According to rev-vdW-DF2, Ge2O3H2 (R-3) has a conduction-band effective mass of 1.05 m_e.

According to MACE-MPA-0 (machine-learned potential), RbKTe3 (Cmc21) has a shear modulus (VRH average) of 5.75 GPa, a VRH Young's modulus of 14.98 GPa, a Poisson's ratio (Voigt–Reuss–Hill average) of 0.302, a speed of sound (longitudinal, polycrystalline) of 2.268 km/s, an isotropic aggregate VS of 1.208 km/s and a Debye temperature from elastic constants of 114.9 K.

According to r2SCAN meta-GGA, TlSbS2 (R-3m) (remark: without LO-TO splitting) has a highest Γ-point phonon frequency of 244 1/cm.

According to DFT (PBE), LaB2C2 (P4/mbm) (-1% biaxial strain in the (001) plane) has a DOS within ~0.2 eV of EF of 0.189 states/eV per atom, an elastic strain energy of 4.294 meV atom⁻¹ and a mean in-plane normal stress in the tension-positive convention of -5.923 GPa.

According to PET-MAD-S 1.6 (machine-learned potential), NbRh (Pmma) has a mean atomic volume of 15.8 Å³/atom. When NbRh (Pmma) is measured, the volume is 15.25 Å³/atom (diffraction).

At the rev-vdW-DF2 level, CuSnO2 (P4mm) shows a lattice constant a of 3.849 Å, a unit cell dimension c of 4.191 Å, a calculated density of 5.729 g/cm^3 and an average nearest-neighbour interatomic distance of 2.032 Å.

According to DFT-LDA, Y3In2Al2GaN8 (Cm) (uniaxially strained by -1.2% along [100]) has a conduction-band effective mass of 0.45 m_e.

According to optB88-vdW, PbSiP2 (R3m) has a conduction-band effective mass of 0.32 m_e.

According to RPBE, MgMnO3 (I4/mcm) (remark: doubtful: it includes the strain energy of another functional's geometry) has a ΔEf of -1.86 eV per atom.

At the PET-OMat-S (machine-learned potential) level, PbS2O5 (P21/c) ((001) plane strained biaxially by +1%) shows a mean atomic volume of 17.6 Å³/atom.

At the DFT (PBE) level, Mg3Zn4O7 (R3m) (ordered R3m structure with 29% unlike-atom pairs) shows a mean atomic volume of 12.3 Å³/atom.

At the DFT-LDA level, GeSi2N4 (Cc) (uniaxial strain ∥ [010]: +1%, transverse dimensions constant) shows a conduction-band effective mass of 0.54 m_e.

At the revPBE level, Cu4OS (P-43m) shows a conduction-band effective mass of 0.18 m_e.

At the r2SCAN meta-GGA level, Rb3NbO8 (I-42m) (-1.5% equibiaxial strain in (100), other strain components zero) shows an average nearest-neighbour interatomic distance of 1.859 Å, a shortest center-to-vertex distance in the O coordination polyhedron of 1.495 Å and a longest O–neighbour distance in the first coordination sphere of 1.495 Å.

According to MS2, ordered Na0.75Li0.25Br (P-43m) has a conduction-band effective mass of 0.43 m_e.

At the DFT-LDA level, B2 ScCu (Pm-3m) shows an elastic tensor component C44 of 55.54 GPa, a Poisson's ratio (Voigt–Reuss–Hill average) of 0.320, a speed of sound (longitudinal, polycrystalline) of 5.423 km/s, an isotropic aggregate VS of 2.789 km/s and a Debye temperature from elastic constants of 369.4 K.

According to PBE0@PBE, ordered Sn0.25Si0.75O2 (P-4m2) has a calculated direct gap Eg,dir of 6.336 eV.

According to r2SCAN+D3(BJ)-ATM, K3TaO8 (I-42m) ((001) plane strained biaxially by -1.5%) (remark: without LO-TO splitting) has a highest Γ-point phonon frequency of 907 1/cm. As measured, unstrained K3TaO8 (I-42m) has a highest zone-centre phonon of 833 cm⁻¹ (powder, room-temperature Raman).

According to LDA (VWN), D023 HfAl3 (I4/mmm) (+2% biaxial strain in the (110) plane) has a DOS within ~0.2 eV of EF of 0.281 states/eV per atom.

At the DFT (PBE) level, AgInBi2 (C2/m) (on the lattice of AgInSn2) shows an average nearest-neighbour interatomic distance of 3.038 Å and an avg. NN distance at the Bi site (12 neighbors) of 3.345 Å.

According to DFT (PBE), Mn3Ru3Sn2 (P4mm) has a DOS within ~0.2 eV of EF of 0.977 states/eV per atom, a spin polarisation of the electronic states near the Fermi level of 10.52 % and a maximum spin magnetic moment on a single atom of 2.730 μ_B.

According to PET-OMat-S (machine-learned potential), Pb2Si4C3Ge3 (P3m1) (remark: doubtful: it includes the strain energy of another functional's geometry) has a ΔEf of 0.55 eV per atom.

According to optB88-vdW, ordered WSe0.5Te1.5 (P3m1) ((0001) plane strained biaxially by +3.6%) has a mean atomic volume of 27.0 Å³/atom.

According to DFT-LDA, MgCdS2 (P3m1) has a bulk modulus B of 64 GPa.